DFT results

Compound & Space group & System & Functional & Result & experiment \\
\hline
ErRhIn5 & P4/mmm & - & DFT-PBEsol & enthalpy of formation -0.5 eV atom⁻¹ & - \\
Cd2Hg3S3Se2 & R-3m & lattice parameters set to Cd2Pb3S3Se2 values & vdW-DF & DOS within ~0.2 eV of EF 0.428 states/eV per atom & - \\
Cr2N (dichromium nitride) & P42/mnm & - & DFT-PBEsol & volume per atom 10 Å³/atom & Cr2N (P-31m): volume 9.97 Å³/atom (diffraction) \\
ordered Sn0.5Si0.125Ge0.375 & R3m & uniaxial strain ∥ [0001]: +0.75% & DFT-r2SCAN & unit cell dimension a 4.299 Å; cell parameter along the c axis 42.87 Å; density ρ 5.233 g/cm3; mean nearest-neighbour (NN) spacing 2.596 Å; shortest Si–X distance (X in the first shell) 2.578 Å; longest Si–neighbour distance in the first coordination sphere 2.620 Å & - \\